Computed values

Formula  Symmetry  Case  Functional  Remark  Bulk modulus [GPa]  experimental value
TaRuCoAl  P4mm  -  DFT-PBEsol  -  225  -
face-centered cubic gold  -  -  PET-OMat-S (machine-learned potential)  -  131  bulk modulus = 173.2 GPa (fcc, 293 K)
scandium orthoaluminate  R-3, no. 148  ordering with R3 symmetry, 64% of pairs unlike  SevenNet-0 (machine-learned potential)  -  193  ScAlO3 (orthorhombic perovskite, Pnma): bulk modulus = 232 GPa (298 K)
Zr2MgN3I  P4/mmm, no. 123  -  DFT-r2SCAN  -  112  -
K4Cl3Br  R-3m, no. 166  -  PET-MAD-S 1.6 (machine-learned potential)  -  18  -
Ga5AlN6  Cm  -  SevenNet-l3i5 (machine-learned potential)  -  176  -
Cd3Mg3SSe5  P3m1  -  MACE-MPA-0+D3(BJ) (machine-learned potential)  -  47  -
Al2NP  P3m1  -  DFT (LDA)  -  118  -
AgCo2 intermetallic  P-3m1, no. 164  -  DFT-PBE  -  146  -
tausonite (strontium titanium oxide)  -  -  DFT-PBE  -  180  bulk modulus = 183 GPa (cubic, polycrystal, 293 K, isotropic average from single-crystal data)
magnesium indium aluminum oxide MgInAlO4  R3m, no. 160  -  DFT-r2SCAN  -  175  -
GeSi4C5  Imm2, no. 44  -  PET-MAD-S 1.6 (machine-learned potential)  -  201  -
W2Se3Te  P-6m2, no. 187  ordering with P3m1 symmetry, 15% of pairs unlike  PET-OMat-S+D3(BJ) (machine-learned potential)  -  55  -
Ga3As2Sb  I-4m2, no. 119  -  DFT-PBE  doubtful: the k-mesh, or the interpolation on it, may be too coarse  56  -
C  Fd-3m  -  PET-OMAD-S (machine-learned potential)  -  424  bulk modulus = 446 GPa (diamond)
α-titanium  P6_3/mmc, no. 194  -  PET-OMAD-S (machine-learned potential)  -  109  bulk modulus = 105.1 GPa (isothermal)
brucite-type H2MnO2  -  -  rev-vdW-DF2  not the ground state  52  bulk modulus = 41 GPa (powder, neutron diffraction under pressure)
Ba2NI  R-3m, no. 166  -  SevenNet-0 (machine-learned potential)  -  36  -
NaPtInPb  F-43m  -  PET-OMat-S (machine-learned potential)  -  62  -
copper  Fm-3m, no. 225  -  DFT-PBE  doubtful  142  bulk modulus = 140 GPa (fcc)
CsCl-type GaCo  -  -  PET-OMat-S (machine-learned potential)  -  171  -
fcc metallic rhodium  -  -  DFT (LDA)  -  318  bulk modulus = 270.4 GPa (298 K, isothermal)
V6GaAl5 intermetallic  C2/m, no. 12  -  PET-OMAD-S (machine-learned potential)  doubtful: it relaxed to a cell whose proportions differ from the given one's by over 8%  150  -
Zn3SeTe2  P3m1, no. 156  -  PET-OMAD-S (machine-learned potential)  -  53  -
Cd4SSeTe2  P3m1, no. 156  ordering with P3m1 symmetry, 30% of pairs unlike  Stillinger-Weber (force field)  -  48  -
SnGeS2  Pmn2_1, no. 31  -  DFT (LDA)  -  51  -
Hg3SeTe2  Imm2, no. 44  -  DFT-PBE  -  36  -
Si3GeSn2  F222, no. 22  -  MACE-MPA-0 (machine-learned potential)  -  71  -
CoNiAl intermetallic  P3m1, no. 156  -  PET-OMat-S (machine-learned potential)  -  150  -
In3AlSbAs3  P3m1  -  DFT-PBEsol  -  54  -
scandium gallium aluminum nitride Sc3Ga2AlN6  Cm, no. 8  -  SevenNet-l3i5+D3(BJ) (machine-learned potential)  -  149  -
ThPb3  Pm-3m  -  DFT-PBEsol  -  67  -